We ran r2SCAN on Bi2La4Sb2ScZr3 [C2, monoclinic] and found that its mean atomic volume is 29.1 Å^3/atom.
We ran PET-OMat-S (machine-learned potential) on AgCu2Sn4 [C2/m, monoclinic] and found that its mean atomic volume is 21.7 Å^3/atom.
When Pb3Mg2Se5 [R-3m] (+2% biaxial strain in the (11-20) plane) is calculated with MACE-MPA-0 (machine-learned potential), the mean atomic volume is 26.9 Å^3/atom.
We ran HSE06 on 2H-AsIn and found that its mean atomic volume is 28.4 Å^3/atom. As measured, AsIn (F-43m) has a volume of 27.79 Å³/atom (diffraction).
When PdSb [Cmcm, orthorhombic] is calculated with PET-OMat-S (machine-learned potential), the mean atomic volume is 21.1 Å^3/atom. Experimentally, PdSb (P63/mmc) has a volume of 20.10 Å³/atom (diffraction).
When Ba2GeO4 [P21/c, monoclinic] is calculated with SevenNet-0 (machine-learned potential), the mean atomic volume is 17.9 Å^3/atom.
We ran PBEsol on LaN2OTa [Fmmm, orthorhombic] (+1.5% uniaxial strain along [100]) and found that its mean atomic volume is 13.0 Å^3/atom.
We ran r2SCAN on BeCd3S4 [I-42m, tetragonal] (+1% uniaxial strain along [110]) and found that its mean atomic volume is 22.2 Å^3/atom.